Computed values

Formula & Symmetry & Case & Method & Result & measured \\
\hline
O$_{13}$Sc$_{6}$Ti$_{2}$ & Cm & - & r2SCAN & mean atomic volume 12.7 Å^3/atom & - \\
BaTe$_{4}$Y$_{3}$ & P6$_{3}$mc & - & r2SCAN & second-highest principal plasma energy divided by the highest 1; solar absorptance of a flat surface 55 %; visible light transmittance of a film 200 nm thick 6 %; LSPR quality factor −ε′/ε″ (λ = 555 nm) 0.00; reflectance at 555 nm 9 %; reflectance difference between polarizations at 555 nm 4 points & - \\
MgNi & P4/mmm & - & r2SCAN & electrical resistivity due to phonon scattering at 300 K in the direction of highest conductivity, calculated with r²SCAN 3.07 uOhm cm; ρ$_{max}$/ρ$_{min}$ over crystal directions in r2SCAN 1.72; r2SCAN electron-phonon resistivity at 77 K in the Ziman approximation 0.72 uOhm cm; r2SCAN relative temperature coefficient of the electron-phonon resistivity, d(ln ρ)/dT, at 300 K 0.362 % per K; Drude mean free time of electrons at 300 K from the r2SCAN functional 33.9 fs; r2SCAN plasma frequency 5.82 eV & - \\
Ag$_{2}$CdS$_{4}$Ti & Pmn2$_{1}$ & - & r²SCAN+rVV10 & net magnetic moment μ 0.00 Bohr magnetons per atom & - \\
Ba4PtTe & R-3m & - & isotropic Eliashberg theory in r²SCAN & T$_{c}$ obtained from the isotropic Eliashberg equations with the r²SCAN functional 0.0 K & - \\
orthorhombic ZnSnN2 & Pna21 & - & r2SCAN & calculated density 6.54 g/cc; formation energy with respect to competing phases -71 meV atom⁻¹; cohesive energy (E$_{coh}$) 3.67 eV per atom & - \\
Ca3N2 & Ia-3 & - & Boltzmann equation in r²SCAN & r2SCAN average phonon linewidth-to-frequency ratio at 300 K 2.2 % & - \\
Hf$_{2}$Nb$_{2}$Te & P4/nmm & - & r²SCAN+rVV10 & theoretical VBM–CBM gap 0.00 eV & - \\
B$_{5}$Sc$_{3}$Si & Amm2 & - & r²SCAN+rVV10 & calculated density 3.64 g/cc; formation energy with respect to competing phases 30 meV atom⁻¹; cohesive energy (E$_{coh}$) 6.26 eV per atom; N(E$_{F}$) 0.26 per eV per atom & - \\
LiMgPdAgSb2 & Pmm2 & - & r²SCAN+rVV10 & K$_{0}$ 72 GPa & - \\
AlCd$_{2}$NaTe$_{4}$ & I$\bar{4}$2m & - & r2SCAN & calculated density 4.69 g/cc; formation energy with respect to competing phases 15 meV atom⁻¹; cohesive energy (E$_{coh}$) 2.67 eV per atom & - \\
B$_{4}$CrNd & Pbam & - & PBEsol & calculated density 6.52 g/cc; formation energy with respect to competing phases -1 meV atom⁻¹; N(E$_{F}$) 0.03 per eV per atom & - \\
RbBaAsSe4 & Pnma & - & r²SCAN+rVV10 & mean atomic volume 32.6 Å^3/atom & - \\
As4S3 & P21/m & - & r²SCAN+rVV10 & mean atomic volume 26.6 Å^3/atom & As4S3 (Pnma): volume 26.28 Å³/atom (diffraction) \\
PSe & P2$_{1}$/c & - & r²SCAN+rVV10 & formation energy per atom -0.08 eV per atom & - \\
Cu$_{3}$GeNa$_{6}$O$_{12}$Ti$_{2}$ & P$\bar{1}$ & - & r²SCAN+U & mean atomic volume 10.6 Å^3/atom & - \\
Ti2ReSi & Ama2 & (211) surface & PBEsol & γ$_{surf}$ 2.40 J/m2 & - \\
AlTe & P63/mmc & temperature: 300 & derived from AMSET without the carriers' screening of phonons (r²SCAN's bands fitted to HSE06's, with spin-orbit coupling), and from the phonons' Boltzmann equation (r²SCAN+rVV10) & dimensionless figure of merit at 600 K, optimized over hole concentration, with the phonon thermal conductivity scaled from 300 K 0.060 & - \\
ordered Sn$_{0.5}$Ge$_{0.5}$Se$_{2}$ & I$\bar{4}$ & - & r²SCAN+rVV10 & formation energy per atom -0.34 eV per atom & - \\
SrLa3Te4 & Pm-3m & - & r²SCAN+rVV10 & G 28 GPa; elastic modulus (E) 71 GPa & - \\
Ag$_{2}$S$_{4}$SnZn & Pc & - & r2SCAN & K$_{0}$ 61 GPa & - \\
Mg$_{3}$Sb$_{2}$ & I$\bar{4}$2d & - & r2SCAN & theoretical direct band gap 1.53 eV & - \\
Cr5C4N & Amm2 & (031) surface, no spin & r2SCAN & γ$_{surf}$ 3.63 J/m2 & - \\
Na4CaFe3(PO4)4 & P-1 & - & r²SCAN+U & calculated density 3.52 g/cc; formation energy with respect to competing phases 7 meV atom⁻¹ & - \\
ClKS$_{2}$Sn & Pnma & - & r2SCAN & net magnetic moment μ 0.00 Bohr magnetons per atom & - \\
O$_{8}$Sn$_{3}$Ta & Immm & - & r2SCAN & net magnetic moment μ 0.00 Bohr magnetons per atom & - \\
Ta$_{2}$TiW & Fm$\bar{3}$m & - & r2SCAN & mean atomic volume 17.1 Å^3/atom & - \\
KTlGa2Te3 & P2/m & - & r²SCAN+rVV10 & formation energy per atom -0.61 eV per atom & - \\
AsHgP$_{3}$ & P3m1 & - & r²SCAN+rVV10 & G 18 GPa; elastic modulus (E) 46 GPa & - \\
Se$_{2}$Te$_{2}$Y$_{3}$ & C2/m & - & r²SCAN+rVV10 & current spin polarisation (positive for majority spin) 0.00 %; r.m.s. velocity on the Fermi surface 6.27 10⁵ m/s; smallest principal value of the plasma frequency tensor 2.62 eV; ρ$_{0λ}$ 32.9 10⁻¹⁶ Ω m²; product of bulk resistivity and mean free path along the most favourable axis 23.5 10⁻¹⁶ Ω m²; resistivity–mean free path product along the least favorable axis 44.1 10⁻¹⁶ Ω m² & - \\
Ag$_{2}$As$_{2}$FeMn$_{3}$Ni$_{3}$O$_{24}$P$_{4}$Pd & C2 & - & r2SCAN & mean atomic volume 11.5 Å^3/atom & - \\
CaP$_{2}$Rh$_{2}$ & I4/mmm & (001) facet & r2SCAN & γ$_{surf}$ 0.99 J/m2 & - \\